DFT results

PbMg7Sc16O32 (P-43m), (111) surface
functional: r²SCAN
surface energy σ: 1.7 J/m2

fluorite-type Ga2Pt
functional: r2SCAN+rVV10
formation energy per atom: -0.6 eV per atom

trigonal Mo2AlKO8 (No. 164)
functional: r2SCAN+rVV10
remark: or more
largest principal effective mass of holes: 50 m0

monoclinic BiLu23Sr12O48 (No. 8)
functional: HSE06
theoretical Eg (with SOC): 3.87 eV

IrWSb4C6O6F26 (P1)
functional: r2SCAN+rVV10
B0: 15 GPa

orthorhombic GaTiSi (No. 63), (010)-oriented surface
functional: the study of adsorption in HSE06+D4 (starting from r2SCAN's structures)
HSE06+D4 adsorption energy of chlorine: -2.02 eV
adsorption energy E_ads of OH calculated using HSE06 with the D4 dispersion correction: -1.41 eV
HSE06+D4 adsorption energy difference ΔE_Cl* − ΔE_OH*: -0.606 eV

tetragonal Sn3CuK (No. 107), (103)-oriented surface
functional: RPBE
remark: on the first side of (103), next to Cu
RPBE activation energy for CH4 dissociation from the gas phase: 1.829 eV
DFT-RPBE transition state energy for dissociative chemisorption of CH4: 1.83 eV

trigonal HfSeS (No. 156)
functional: HSE06
theoretical bandgap energy: 1.3 eV

rhombohedral Ir3Nd (No. 166), (01-15)-oriented surface
functional: r²SCAN
work function φ: 4.0 eV

Ce2CoSb4 (P-4m2)
functional: r2SCAN+rVV10
formation energy per atom: -0.8 eV per atom

orthorhombic Pd3Se (No. 63), (001)-oriented surface
functional: r2SCAN+rVV10
work function φ: 4.8 eV

orthorhombic Ti2GeSi3 (No. 59)
functional: r²SCAN
rigidity modulus: 105 GPa
tensile modulus: 247 GPa

monoclinic RhGa3Hg8Cu4S16 (No. 5)
functional: HSEsol
theoretical bandgap energy: 0.2 eV

cubic ZrC
functional: r2SCAN+rVV10
mean atomic volume: 13 Å^3/atom
lab value: volume = 12.98 Å³/atom (298 K, diffraction)

tetragonal SiSe2 (No. 122)
functional: HSE06
theoretical bandgap energy: 3.3 eV
lab value: SiSe2 (phase not stated): band gap = 2.4 eV

BaMgO2 (P3121)
functional: r²SCAN
mean atomic volume: 17 Å^3/atom